NiO (space group No. 194)
functional: r²SCAN+U
calculated band-gap energy: 3.40 eV
expt.: NiO (rocksalt, Fm-3m): band gap = 4.2 eV

V<sub>6</sub>O<sub>13</sub> (space group No. 8)
functional: HSE06 hybrid DFT
calculated band-gap energy: 0.00 eV
expt.: V6O13 (phase not stated): band gap = 0.12 eV (100 K, insulating phase, approximate, angle-integrated photoemission gap, soft X-ray photoemission)

CaLu<sub>2</sub>HfO<sub>6</sub> (space group No. 4)
functional: r²SCANh
calculated band-gap energy: 4.23 eV

GdSc3(BO3)4 (space group R32)
functional: r2SCAN meta-GGA
calculated band-gap energy: 3.97 eV

HgIBr (space group P213)
functional: r²SCAN+D4
calculated band-gap energy: 2.45 eV
expt.: HgIBr (alloy, Cmc21): band gap = 2.7 eV (approximate absorption edge from UV-vis diffuse reflectance)

Cs<sub>3</sub>I<sub>2</sub>Cl<sub>3</sub> (space group No. 123)
functional: HSE06 hybrid DFT
calculated band-gap energy: 3.14 eV

Al<sub>4</sub>CO<sub>4</sub> (space group No. 36)
functional: HSE06 hybrid DFT
calculated band-gap energy: 5.18 eV

AgTe (space group No. 63)
functional: DFT (PBE)
calculated band-gap energy: 0.00 eV
expt.: AgTe (orthorhombic, Pnma): band gap = 0.73 eV

B5SeS4 (space group P-1)
functional: DD-r²SCANH with spin-orbit coupling
calculated band-gap energy: 3.60 eV

Na2Al2Sb2O7 (space group P-3)
functional: r2SCAN meta-GGA
calculated band-gap energy: 3.51 eV

Sr<sub>2</sub>PbO<sub>4</sub> (space group No. 55)
functional: r2SCAN meta-GGA
calculated band-gap energy: 1.85 eV
expt.: optical gap = 1.75 eV (roughly, at room temperature, by diffuse reflectance, on a powder)

Li<sub>4</sub>NbS<sub>2</sub>Cl<sub>3</sub> (space group No. 187)
functional: HSE06+D3
calculated band-gap energy: 1.65 eV